Computed values

compound & space group & system & functional & remark & result & measured \\
\hline
BaTiO3 & Amm2 & +1.2% biaxial strain in the (001) plane & GGA-PBEsol & - & calculated energy band gap 2.1 eV & unstrained BaTiO3 (P4mm): band gap 3.25 eV \\
PdAuSn$_{8}$ & #21 & - & GGA-PBE & - & ΔE$_{f}$ -0.1 eV/atom & - \\
Y$_{2}$Sc$_{3}$InSb$_{6}$ & #8 & - & GGA-PBE & - & crystallographic density D$_{x}$ 5.752 g/cc; mean nearest-neighbour (NN) spacing 2.991 Å; a-axis lattice constant 18.77 Å; lattice parameter b 4.240 Å; lattice parameter c 8.616 Å; β angle of the conventional unit cell 102.8 degrees & - \\
CsO$_{3}$Cl & #31 & biaxially strained by +4.5% in the (100) plane, cell otherwise fixed & GGA-PBE & - & CBM effective mass 1.74 m_e & - \\
Pt2Bi3 & P63/mmc & - & r²SCAN & - & V/N 25 Å³ per atom & - \\
Cd$_{4}$S$_{3}$Te & #156 & - & MACE-MPA-0 (machine-learned potential) & - & ΔE$_{f}$ -0.6 eV/atom & - \\
NaCuS & #129 & biaxially strained by +3% in the (001) plane, cell otherwise fixed & GGA-PBEsol & - & lowest zone-center optical phonon frequency (negative if imaginary) 66.34 cm⁻¹ & - \\
SrZrO3 & Cm & - & GLLB-SC & - & CBM effective mass 1.08 m_e & - \\
Ga3As2Sb & I-4m2 & - & r²SCAN & - & Voigt–Reuss–Hill shear modulus 42.04 GPa; E$_{VRH}$ 103.7 GPa; elastic stiffness c11 128.2 GPa; elastic stiffness c12 21.02 GPa; elastic stiffness c13 44.85 GPa & - \\
MnNi$_{3}$ & #221 & (110)-plane biaxial strain: +0.8% & MEAM (force field) & - & V/N 11 Å³ per atom & unstrained MnNi3 (Pm-3m): volume 11.60 Å³/atom (diffraction) \\
BaGa$_{2}$H$_{2}$ & #164 & - & rev-vdW-DF2 & - & V/N 17 Å³ per atom & volume 17.40 Å³/atom (diffraction) \\
W$_{2}$MoS$_{4}$Se$_{2}$ & - & 2D sheet, in-plane strain: +1%, biaxial & RPBE & doubtful & ionization potential 5.8 eV & - \\